DFT results

cubic Ca$_{3}$PCl$_{3}$ was studied in mBEEF, where its volume per atom equals 27 Å³ per atom. In the lab, it shows a volume of 26.22 Å³/atom (diffraction).

Within DFT (PBEsol), an atomically thin sheet of Pt$_{3}$SeS$_{5}$ is found to have a calculated largest spacing between adjacent energy levels near the Fermi level of 1.652 eV and a calculated electronic gap between occupied and empty levels of 1.652 eV.

Within HISS, a neutral Sc-on-Co antisite in Sc2Co3Pt in P63/mmc (36-atom cell) is found to have a DOS near E$_{F}$ (about ±0.4 eV) of 0.381 states/eV per atom, a spin polarization P close to the Fermi level of -5.73 %, a net μ$_{spin}$ per cell of 19.9 Bohr magnetons and a maximum spin magnetic moment on a single atom of 2.032 Bohr magnetons.

Within DFT (r2SCAN), Mg$_{2}$RuIn in P6$_{3}$/mmc, No. 194 is found to have a formation energy per atom of -0.1 eV/atom.

Within hybrid DFT (HSE06), a film, in (001) orientation, of Zr$_{3}$As$_{2}$ (approximately 10 Å thick) is found to have a work function of 4.0 eV.

A S dopant on an I site in AuI in Cmcm, No. 63 (1 out of 16) was studied in GAM (remark: doubtful: it includes the strain energy of another functional's geometry), where its energy of substitution equals 1.6 eV.

Within optB88-vdW, IrZnIn$_{2}$ in P6$_{3}$/mmc, No. 194 (remark: doubtful: it includes the strain energy of another functional's geometry) is found to have a formation energy per atom of -0.1 eV/atom.

Within SG4, the (10-10) surface of Mg3Y3IrPt2 in P-62m (6.3 Å film) (remark: doubtful: it includes the strain energy of another functional's geometry) is found to have a surface energy of 1.3 J m-2.

Within DFT (PBEsol), a neutral missing I atom in CsVI$_{3}$ in P6$_{3}$/mmc, No. 194 (30-atom host supercell, chemical potentials taken from the elemental phases) (remark: not the ground state) is found to have a formation energy of 2.8 eV.

A neutral missing Nb atom in Nb$_{2}$CP MAX phase (32-atom host supercell, chemical potentials taken from the elemental phases) was studied in DFT (PBEsol), where its formation energy equals 4.0 eV.

Within r2SCAN+SOC, Pd$_{3}$Ag$_{2}$Sn in P2/m, No. 10 (remark: doubtful: it includes the strain energy of another functional's geometry) is found to have a formation energy per atom of -0.3 eV/atom.

RuBi$_{2}$O$_{6}$ in C2/m, No. 12 was studied in hybrid DFT (HSE06), where its DOS near E$_{F}$ (about ±0.4 eV) equals 0.154 states/eV per atom.

Rh$_{4}$PdAl$_{5}$(110) surface in P4/mmm, No. 123 (8.3 Å thin film) was studied in SG4, where its DOS near E$_{F}$ (about ±0.2 eV) equals 0.486 states/eV per atom.

ZrTiGe in I4/mmm was studied in PET-OMat-S (machine-learned potential), where its volume per atom equals 18 Å³ per atom.

HfPdNi(110) surface in I4mm, No. 107 (4.6 Å thin film) was studied in mBEEF, where its work function equals 4.1 eV.

Within r2SCAN+SOC, TaRhCuGa in F-43m, No. 216 (remark: doubtful: it includes the strain energy of another functional's geometry) is found to have a formation energy per atom of -0.4 eV/atom.

SrMgAl$_{2}$Si$_{2}$ in P-3m1, No. 164 was studied in DFT (r2SCAN), where its theoretical density equals 2.980 g/cm³, its average nearest-neighbor distance ⟨d$_{NN}$⟩ equals 2.759 Å, its lattice parameter a equals 4.503 Å, its cell parameter along the c axis equals 7.045 Å, its average nearest-neighbor distance around Si (CN = 7) equals 2.776 Å and its average nearest-neighbor distance around Al (CN = 7) equals 2.710 Å.

Within DFT (r2SCAN), the (101) surface of BaMgAu in P4/nmm (15.9 Å film) is found to have a work function of 3.3 eV.

Within DFT (PBEsol), a neutral Cd vacancy (site 1 of 3) in Cd3Hg3SeTe5 in Pmm2 (24-atom cell, from the pure elements) is found to have a formation energy of 2.4 eV.

An Ir dopant on a W site in C40 WSi$_{2}$ (1 out of 9) was studied in PET-OMat-S (machine-learned potential), where its energy of substitution equals 1.2 eV.

1T-PtSe2 in P-3m1 was studied in optB88-vdW, where its DOS near E$_{F}$ (about ±0.4 eV) equals 0.243 states/eV per atom.

Within SevenNet-0 (machine-learned potential), LuSc3Ni2Ga2 in I4mm is found to have a Hill shear modulus of 21.51 GPa, an E$_{Hill}$ of 59.45 GPa, a maximum zone-centre vibrational frequency of the computational cell of 195.3 cm-1, an alloy formation enthalpy from the P4/mmm parent compounds Sc$_{2}$NiGa and Lu$_{2}$NiGa of 4.310 meV/atom, a ν$_{VRH}$ of 0.382 and a longitudinal sound velocity v$_{l}$ (polycrystalline) of 4.144 km/s.

Within DFT (PBEsol), a Ga dopant on an Al site in ZrRhAl$_{2}$ in P4/mmm, No. 123 (1 out of 16) is found to have an energy of substitution of 0.3 eV.

Sc$_{3}$RuCo$_{2}$Sn$_{3}$ in P-62m, No. 189 was studied in DFT (PBEsol), where its elastic constant C$_{13}$ equals 91.93 GPa, its elastic constant C$_{33}$ equals 147.0 GPa, its elastic constant C$_{44}$ equals 70.93 GPa, its ν$_{VRH}$ equals 0.318, its longitudinal sound velocity v$_{l}$ (polycrystalline) equals 5.106 km/s and its polycrystalline transverse sound velocity equals 2.640 km/s.

TiSiO$_{4}$(010) surface in P2$_{1}$/c, No. 14 (8.8 Å thin film) was studied in DFT (r2SCAN), where its calculated E$_{g}$ (direct) equals 2.639 eV.

Within vdW-DF-C09, a Mo dopant on a vanadium site in ZrNbV$_{4}$ in F-43m, No. 216 (1 out of 16) is found to have a DOS near E$_{F}$ (about ±0.4 eV) of 1.469 states/eV per atom.

An atomically thin sheet of Ta$_{2}$Pt$_{3}$S$_{2}$Se$_{8}$ in C2/m, No. 12 (number of layers: 2) was studied in rVV10, where its cleaving energy equals 0.5 J m-2.

Within HSE06+D3(BJ), a sheet of Nb2Te in P4/nmm (2 layers) is found to have a work function of 3.8 eV.

Within DFT-LDA, the neutral O interstitial in Sr$_{3}$Au$_{4}$Cu$_{2}$ in C2/m, No. 12 (27-atom host supercell, chemical potentials taken from the elemental phases) (remark: doubtful: it includes the strain energy of another functional's geometry) is found to have a formation energy of -3.5 eV.

Nb$_{4}$RhPt$_{3}$ in P4/mmm, No. 123 was studied in hybrid DFT (HSE06), where its DOS near E$_{F}$ (about ±0.2 eV) equals 0.560 states/eV per atom.

Y$_{4}$Ir$_{2}$Pd(0001) surface in R-3m, No. 166 (15.6 Å thin film) was studied in r2SCAN+SOC, where its DOS near E$_{F}$ (about ±0.2 eV) equals 0.585 states/eV per atom.

Within hybrid DFT (HSE06), Ti$_{4}$NiGaN$_{2}$(11-20) surface in P-6m2, No. 187 (4.4 Å thin film) is found to have a work function of 3.5 eV.